According to PBEsol, ordered Ba0.5Ca0.5AuAs0.75P0.25 (space group No. 8) has a theoretical E_g of 0.00 eV.
At the PBEsol+SOC level, Na2MnSnI6 (space group No. 146) shows a theoretical E_g of 1.21 eV.
According to HISS, Nb5Al3 (space group No. 65) has a theoretical E_g of 0.00 eV.
At the HISS level, stannite-type Cu2ZnGeSe4 shows a theoretical E_g of 1.42 eV. In experiments on Cu2ZnGeSe4 (tetragonal), the band gap is 1.63 eV.
At the LDA level, Pt2Ni2CuRu3 (space group No. 69) (-1% (001) biaxial strain) shows a theoretical E_g of 0.00 eV.
At the DSH level, MgRbCl3 (space group No. 221) shows a theoretical E_g of 7.41 eV.
According to HSE06, AlBAs2 (space group No. 115) (uniaxial [001] strain of -1.6%) has a theoretical E_g of 1.35 eV.
According to SG4, La3Zn2 (space group No. 71) has a theoretical E_g of 0.00 eV.
According to PBEsol+DMFT, MoPt4 (space group I4/m) (-1% biaxial strain in the (001) plane) has a theoretical E_g of 0.00 eV.
At the HSE06 level, ordered Ga0.5Al0.5P0.75As0.25 (space group No. 156) shows a theoretical E_g of 1.93 eV.
According to HSE06, Lu3SnC (space group Pm-3m) (on the lattice of Sc3SnC) has a theoretical E_g of 0.00 eV.
According to HSE06, Sc2AlN3 (space group No. 139) (+2.25% strain along [001], no Poisson relaxation) has a theoretical E_g of 1.41 eV.
At the HSE06 level, Cu2SiSeS3 (space group No. 1) shows a theoretical E_g of 0.00 eV.
According to MS0, Ta3Ru (space group Immm) has a theoretical E_g of 0.00 eV.
According to PBEsol, CaZnF5 (space group No. 15) has a theoretical E_g of 0.00 eV.
At the PBEsol level, Zn3N2 (space group No. 194) shows a theoretical E_g of 0.00 eV. Measurements on Zn3N2 (cubic anti-bixbyite, Ia-3) find an optical gap of 1.35 eV (film, optical transmittance and reflectance).
At the HSEsol level, W2CrSe4Te2 (space group No. 156) (uniaxial [0001] strain of -1.2%) (remark: not the ground state; doubtful) shows a theoretical E_g of 1.18 eV.
At the MS0 level, IrPS (space group No. 198) (uniaxial [001] strain of +3.6%) shows a theoretical E_g of 2.41 eV.
At the PBEsol level, wurtzite SiC (uniaxial [1-100] strain of +2.4%) shows a theoretical E_g of 2.11 eV. In experiments on unstrained SiC (2H, P63mc), the band gap is 3.2 eV.
At the DD-RSH-CAM+SOC level, Ga2Al2BP5 (space group No. 160) shows a theoretical E_g of 1.66 eV.
At the HSE06 level, KGaGeSeS3 (space group No. 1) shows a theoretical E_g of 3.63 eV.
At the LDA level, Ge3Se4O2 (space group P1) shows a theoretical E_g of 1.13 eV.
At the HSE06 level, ordered In0.5Ga0.5BN2 (space group No. 121) (-0.8% (110) biaxial strain) shows a theoretical E_g of 3.34 eV.
At the HSE06 level, Ba2PI (space group No. 166) shows a theoretical E_g of 1.89 eV.